DFT results

[DFT-r2SCAN] cubic Cr2GeS4 (Fd-3m) (remark: has imaginary modes; without LO-TO splitting): highest zone-center phonon frequency = 306 cm-1
[DFT-r2SCAN] monoclinic BaTeS2O8 (C2/m) (remark: has imaginary modes; without LO-TO splitting): highest zone-center phonon frequency = 1233 cm-1
[DFT-r2SCAN] PrAs2 (P21/c) (remark: without LO-TO splitting): highest zone-center phonon frequency = 231 cm-1
[DFT-r2SCAN] Ba4Zn3F14 (P-62m) (remark: without LO-TO splitting): highest zone-center phonon frequency = 456 cm-1
[DFT-r2SCAN] hexagonal bismuth niobium sulfide (Bi2Nb3S6) (P63/mcm) (remark: without LO-TO splitting): highest zone-center phonon frequency = 426 cm-1
[r²SCAN+U] monoclinic calcium nickel iridium oxide (Ca2NiIrO6) (P21/c) (remark: without LO-TO splitting): highest zone-center phonon frequency = 725 cm-1
[DFT-r2SCAN] orthorhombic La2Ti2O7 (Cmc21) (remark: without LO-TO splitting): highest zone-center phonon frequency = 816 cm-1
[r²SCAN+U] monoclinic NaNi(SO4)F (C2/c) (remark: without LO-TO splitting): highest zone-center phonon frequency = 1148 cm-1
[DFT-r2SCAN] rhombohedral Sr2Ca(AsO4)2 (R-3m) (remark: has imaginary modes; without LO-TO splitting): highest zone-center phonon frequency = 920 cm-1
[DFT-r2SCAN] monoclinic CuS3O9 (Cc) (remark: without LO-TO splitting): highest zone-center phonon frequency = 1359 cm-1
[DFT-r2SCAN] RbLa2NbO6 (C2/m) (remark: without LO-TO splitting): highest zone-center phonon frequency = 788 cm-1
[DFT-r2SCAN] rock-salt TiC (remark: without LO-TO splitting): highest zone-center phonon frequency = 511 cm-1
[DFT-r2SCAN] tetragonal Sr3Cu2Fe2O5Se2 (I4/mmm) (remark: without LO-TO splitting): highest zone-center phonon frequency = 737 cm-1
[DFT-r2SCAN] tetragonal aluminum tantalum oxide (AlTaO4) (I41md) (remark: without LO-TO splitting): highest zone-center phonon frequency = 891 cm-1
[r²SCAN+U] NiMnP2O7 (C2) (remark: without LO-TO splitting): highest zone-center phonon frequency = 1120 cm-1
[DFT-r2SCAN] monoclinic Cs2Th(NO3)6 (P21/c) (remark: without LO-TO splitting): highest zone-center phonon frequency = 1590 cm-1
[DFT-r2SCAN] sphene (CaTiSiO5) (C2/c) (remark: without LO-TO splitting): highest zone-center phonon frequency = 990 cm-1
[r²SCAN+rVV10] orthorhombic calcium silver tantalum sulfide (CaAgTaS4) (Cmcm) (remark: without LO-TO splitting): highest zone-center phonon frequency = 457 cm-1
[r²SCAN+U] monoclinic La2Mn3Sb3O14 (C2/m) (remark: has imaginary modes; without LO-TO splitting): highest zone-center phonon frequency = 774 cm-1
[r²SCAN+rVV10] orthorhombic iron zirconium chloride (FeZr6Cl14) (Cmce) (remark: without LO-TO splitting): highest zone-center phonon frequency = 380 cm-1
[DFT-r2SCAN] rhombohedral sodium zinc arsenide (NaZn4As3) (R-3m) (remark: without LO-TO splitting): highest zone-center phonon frequency = 240 cm-1
[DFT-r2SCAN] triclinic Ba3Nb2O2(PO4)4 (P-1) (remark: without LO-TO splitting): highest zone-center phonon frequency = 1170 cm-1
[r²SCAN+rVV10] BiF5 (I4/m) (remark: without LO-TO splitting): highest zone-center phonon frequency = 598 cm-1; vs lab value: highest zone-centre phonon = 618 cm⁻¹ (powder, 293 K, infrared spectroscopy)
[DFT-r2SCAN] monoclinic LaCrO4(OH) (P21/c) (remark: without LO-TO splitting): highest zone-center phonon frequency = 3718 cm-1